First-principles data

HSEsol predicts that Br3 Ni1 (R-3) has a net spin moment of 0.25 Bohr magnetons per atom.
PBE gives LaGdO3 (P3m1) (+1% biaxial strain in the (0001) plane) a net spin moment of 1.40 Bohr magnetons per atom.
PBEsol gives As1 Mn1 Pd2 (Fm-3m) a net spin moment of 1.05 Bohr magnetons per atom.
r²SCAN gives SrSb2Cr2O8 (R-3) a net spin moment of 0.46 Bohr magnetons per atom.
PBE predicts that cubic Mn3Ga (Fm-3m) (+4.5% uniaxial strain along [110]) has a net spin moment of 0.01 Bohr magnetons per atom. Measurements on Mn3Ga (cubic D0_3, Fm-3m) find a saturation moment per atom of 0.133 μB (film, 300 K, on V-buffered MgO, possible atomic disorder).
PBEsol gives fcc cobalt metal a net spin moment of 1.61 Bohr magnetons per atom. In the lab, it shows a saturation moment per atom of 1.7 μB (close-packed cubic).
MS2 predicts that MnGaSe2Cl (P2/m) (remark: not the ground state) has a net spin moment of 1.00 Bohr magnetons per atom.
PBEsol gives L12 MnPd3 (Pm-3m) a net spin moment of 1.10 Bohr magnetons per atom.
PBE+U predicts that Cs2 Ge3 O9 V1 (P63/m) has a net spin moment of 0.00 Bohr magnetons per atom.
PBEsol gives Fe1 Nb1 O6 Pb2 (P4/mmm) a net spin moment of 0.33 Bohr magnetons per atom.
LAK gives Fe2 O6 Sr1 Ti1 (R32) (remark: not the ground state) a net spin moment of 1.00 Bohr magnetons per atom.
PBE+U gives Er1 Li1 Se2 (R-3m) a net spin moment of 0.75 Bohr magnetons per atom.
PBE+U predicts that Cd2 Co9 Gd1 (R-3m) has a net spin moment of 0.52 Bohr magnetons per atom.
PBEsol predicts that AgMnO2 (R-3m) has a net spin moment of 0.56 Bohr magnetons per atom.
PBE+U predicts that Cu2 Ga1 Se4 V1 (I-4) has a net spin moment of 0.25 Bohr magnetons per atom.
LDA predicts that Co2 Ni1 Si2 V1 (Pmc21) (+2.4% biaxial strain in the (001) plane, other dimensions held) has a net spin moment of 0.35 Bohr magnetons per atom.
r²SCAN predicts that cubic monostrontium ruthenate (remark: doubtful) has a net spin moment of 0.45 Bohr magnetons per atom. In experiments on SrRuO3 (orthorhombic distorted perovskite (GdFeO3 type), Pnma), the saturation moment per atom is 0.28 μB (high-field magnetization).
PBE predicts that elemental manganese (Mn) (Fmmm) has a net spin moment of 0.00 Bohr magnetons per atom.
PBE predicts that β-manganese(IV) oxide (-1.5% biaxial strain in the (100) plane) has a net spin moment of 0.00 Bohr magnetons per atom.
PBEsol gives Co1 Fe2 Ni1 (Pmma) (+3% biaxial strain in the (010) plane) a net spin moment of 1.84 Bohr magnetons per atom.
PBEsol predicts that a sheet of manganous bromide (MnBr2) (+0.5% biaxial strain in its plane) has a net spin moment of 1.67 Bohr magnetons per atom.
PBEsol predicts that As2 Cu1 Mn3 (P4mm) has a net spin moment of 1.11 Bohr magnetons per atom.
LDA predicts that Cd1 Eu2 Hg1 (Fm-3m) has a net spin moment of 3.61 Bohr magnetons per atom.
PBEsol gives Cd2 Co2 N1 (Cmmm) (remark: not the ground state) a net spin moment of 0.00 Bohr magnetons per atom.